Al1 Bi2 Fe1 O6 (R3)
functional: SevenNet-0 (machine-learned potential)
remark: not the ground state
mean atomic volume: 12 A^3/atom

Li2 Nb1 O6 Ta1 (R3), pressurized to 12 GPa
functional: PET-MAD-S 1.6 (machine-learned potential)
mean atomic volume: 10 A^3/atom

C3 Si2 Ti1 (P3m1), -4.5% biaxial strain parallel to (0001)
functional: PBEsol
mean atomic volume: 10 A^3/atom

Al7CCl12 (R-3), at 8 GPa
functional: PET-OMAD-S (machine-learned potential)
mean atomic volume: 17 A^3/atom

L12 PdAu3 (Pm-3m)
functional: PBEsol
mean atomic volume: 16 A^3/atom

Hf1 O4 Ti1 (P-42_1m), -0.8% biaxial strain parallel to (110)
functional: PET-OMat-S+D3(BJ) (machine-learned potential)
mean atomic volume: 11 A^3/atom

Mo5B6 (Cmmm), +1.5% biaxial strain in the (001) plane
functional: PBEsol
mean atomic volume: 10 A^3/atom

In1 N4 Ti3 (Pm-3m)
functional: PET-OMAD-S (machine-learned potential)
mean atomic volume: 10 A^3/atom

Cu1 K5 Sb2 (R-3m), +2.4% biaxial strain parallel to (0001)
functional: LDA
mean atomic volume: 34 A^3/atom

Cd3 Pd1 (Pm-3m)
functional: PBEsol
mean atomic volume: 18 A^3/atom

Bi-I, -1% biaxial strain parallel to (0001)
functional: PET-OMat-S (machine-learned potential)
mean atomic volume: 36 A^3/atom
experiment: unstrained Bi (R-3m): volume 35.38 Å³/atom (diffraction)

cubic NiCr2O4
functional: MACE-MPA-0 (machine-learned potential)
mean atomic volume: 11 A^3/atom
experiment: volume 10.24 Å³/atom (302 K, diffraction)

Nb2O5 (Pmm2)
functional: PET-OMat-S (machine-learned potential)
mean atomic volume: 13 A^3/atom
experiment: Nb2O5 (C2/c): volume 11.91 Å³/atom (diffraction)

Sn2Ge3SiN8 (Cm)
functional: PET-OMAD-S (machine-learned potential)
mean atomic volume: 11 A^3/atom

Mo1 O8 Ru1 Ti1 W1 (Pm)
functional: PBEsol
mean atomic volume: 11 A^3/atom

O3 Y2 (P-42_1c), +0.8% biaxial strain parallel to (110)
functional: CHGNet 0.3.0 (machine-learned potential)
mean atomic volume: 19 A^3/atom
experiment: unstrained O3 Y2 (Ia-3): volume 15.07 Å³/atom (298 K, diffraction)

Li2 Nb1 O6 Os1 (R3)
functional: PBE
mean atomic volume: 11 A^3/atom

M-YTaO4 (C2/c)
functional: MACE-MPA-0+D3(BJ) (machine-learned potential)
mean atomic volume: 12 A^3/atom
experiment: YTaO4 (P2/c): volume 12.21 Å³/atom (diffraction)

C1 Si3 (P3m1)
functional: r2SCAN
mean atomic volume: 15 A^3/atom

Ge1 In2 O7 Si1 (Cm), -2% biaxial strain parallel to (001)
functional: MACE-MPA-0 (machine-learned potential)
mean atomic volume: 13 A^3/atom

Hf1 La2 O6 Pb1 (R-3)
functional: PBE
mean atomic volume: 17 A^3/atom

1T-SnSSe
functional: MACE-MPA-0+D3(BJ) (machine-learned potential)
mean atomic volume: 24 A^3/atom

AsTaSe4 (Cmmm)
functional: MACE-MPA-0 (machine-learned potential)
mean atomic volume: 25 A^3/atom

Al1 F6 K1 Rb2 (Fm-3m)
functional: PBEsol
mean atomic volume: 16 A^3/atom

body-centered cubic Ta
functional: CHGNet 0.3.0 (machine-learned potential)
mean atomic volume: 18 A^3/atom
experiment: volume 18.06 Å³/atom (diffraction)

Hf1 N7 Nb4 Ta2 (C2/m)
functional: PBE
mean atomic volume: 11 A^3/atom

B1 Mg1 O3 Rb1 (P6_3/mmc)
functional: LDA
mean atomic volume: 11 A^3/atom

S1 Te5 Zn6 (Cm)
functional: PET-MAD-S 1.6+D3(BJ) (machine-learned potential)
mean atomic volume: 26 A^3/atom

C1 N2 Nb2 Ru1 (C2/m), pressurized to 8 GPa
functional: SevenNet-l3i5 (machine-learned potential)
remark: doubtful: it relaxed to a cell whose proportions differ from the given one's by over 8%
mean atomic volume: 11 A^3/atom

B1 C2 V1 (P6_3mc)
functional: PET-OMat-S (machine-learned potential)
mean atomic volume: 9 A^3/atom

wurtzite CdS (P6_3mc)
functional: SCAN
mean atomic volume: 25 A^3/atom
experiment: volume 25.12 Å³/atom (diffraction)

Al1 Cd1 In1 O4 (R3m)
functional: r2SCAN
mean atomic volume: 12 A^3/atom